calcium rhodium cobalt phosphide CaRhCoP2 [I-4m2], ε_biax = -0.75% in the (100) plane / N12 / net magnetic moment: 0.11 μB per atom
VTe2 [R3m], at 0.5 GPa / r²SCAN+D3(BJ) / net magnetic moment: 0.34 μB per atom
Eu2O2Te [P-3m1] / GGA-PBEsol / net magnetic moment: 2.51 μB per atom
intermetallic V3Zn [Pm-3m], in the V3Ag lattice / WC / net magnetic moment: 0.26 μB per atom
zinc manganese silicide ZnMnSi [P4/nmm] / GGA-PBEsol (remark: not the ground state) / net magnetic moment: 0.54 μB per atom
intermetallic Fe3Sn [P63/mmc], +1% biaxial strain in (10-10), no Poisson relaxation / GGA-PBEsol / net magnetic moment: 1.66 μB per atom [experiment: unstrained Fe3Sn (P63/mmc): saturation moment per atom 1.7 μB (single crystal, 2 K, SQUID magnetometry)]
intermetallic Ir3Co4 [R3m], +2% uniaxial deformation along [1-100], cell otherwise fixed / r²SCAN / net magnetic moment: 1.18 μB per atom
MnCd3S3Se [Amm2], +2% biaxial strain in (001), no Poisson relaxation / HSE / net magnetic moment: 0.62 μB per atom
iron bismuth oxide FeBiO4 [I41/a], external pressure of 3 GPa / GGA-PBEsol / net magnetic moment: 0.50 μB per atom
Ba3CaTi4O10 [I4/mmm] / GGA-PBEsol / net magnetic moment: 0.02 μB per atom
intermetallic MnCoIn [I4mm] / PBEsol+SOC / net magnetic moment: 1.62 μB per atom
Mg6MnO8 [Fm-3m], +0.5% uniaxial strain along [001] / PBE0-1/3 / net magnetic moment: 0.20 μB per atom